Calculated properties

With SevenNet-l3i5 (machine-learned potential), we obtain for C2 Mg1 O6 Sr1 (R-3, #148) (ε_biax = +2% in the (0001) plane) a volume of 12.1 Å^3/atom. With r²SCAN, we obtain for Ga2 La1 Zn1 (R-3m, #166) a volume of 21.7 Å^3/atom. Calculations on Ir1 Ni1 Sc2 (Cmmm, #65) with r²SCAN yield a volume of 16.1 Å^3/atom. Calculations on Ir1 Pd3 (Pm-3m, #221) with MS2 yield a volume of 14.4 Å^3/atom. With HSE, we obtain for gamma''-NbNi3 (I4/mmm, #139) (uniaxially strained by -1% along [001]) a volume of 11.9 Å^3/atom. As measured, unstrained NbNi3 (I4/mmm) has a volume of 12.14 Å³/atom (diffraction). Calculations on PbSnSSe (R3m) with r²SCAN yield a volume of 27.0 Å^3/atom. With vdW-DF3-opt1, we obtain for mercury(II) molybdate (C2/c, #15) (ε_biax = -1.2% in the (100) plane) a volume of 13.4 Å^3/atom. When unstrained HgMoO4 (C2/c) is measured, the volume is 13.58 Å³/atom (diffraction). Calculations on Ag1 Ga1 Sc1 (Amm2, #38) with MACE-MPA-0 (machine-learned potential) yield a volume of 18.8 Å^3/atom. Calculations on C3 N1 Nb1 Ti3 (Amm2, #38) with GGA-PBEsol yield a volume of 10.1 Å^3/atom. Calculations on Si5 Sn1 (I-4m2, #119) (uniaxially strained by +1.2% along [110]) with GGA-PBEsol yield a volume of 22.3 Å^3/atom. With Stillinger-Weber (force field), we obtain for Cd2Hg2ZnSe5 (Imm2) a volume of 26.8 Å^3/atom. Calculations on Ag2 Mg1 Y1 (P4/mmm, #123) with PET-OMAD-S (machine-learned potential) yield a volume of 20.5 Å^3/atom. With HSE, we obtain for Hf2SnSb3 (P-4m2) a volume of 23.6 Å^3/atom. With PET-OMAD-S (machine-learned potential), we obtain for As1 B3 N2 (I-4m2, #119) (uniaxially strained by -1.2% along [001]) a volume of 8.1 Å^3/atom. With PET-OMAD-S (machine-learned potential), we obtain for As2 S3 Se1 Sr1 (P1, #1) a volume of 26.5 Å^3/atom. With r²SCAN, we obtain for Al1 Mg2 Na1 Te4 (I-42m, #121) (at p = 1.5 GPa) (remark: doubtful: it relaxed to a cell whose proportions differ from the given one's by over 8%) a volume of 32.5 Å^3/atom. Calculations on wurtzite magnesium telluride with PET-OMat-S (machine-learned potential) yield a volume of 34.5 Å^3/atom. Experimentally, MgTe (P63mc) has a volume of 33.00 Å³/atom (diffraction). With DFT-LDA, we obtain for NaCl-type cesium bromide a volume of 43.5 Å^3/atom. With DFT-LDA, we obtain for CsSbN (C2/m) a volume of 32.2 Å^3/atom. Calculations on Pb1 Y1 Zr1 (P4/nmm, #129) with HSE yield a volume of 26.8 Å^3/atom. With DFT-LDA, we obtain for Cl1 I3 Mg1 Rb2 (Immm, #71) a volume of 36.3 Å^3/atom. With r²SCAN, we obtain for nickel digermanide (Pnnm, #58) a volume of 15.3 Å^3/atom. With vdW-DF3-opt1, we obtain for zirconium trisulfide (P21/m, #11) a volume of 20.4 Å^3/atom. With vdW-DF-cx, we obtain for Br1 F3 K2 Pd1 (Amm2, #38) a volume of 20.2 Å^3/atom.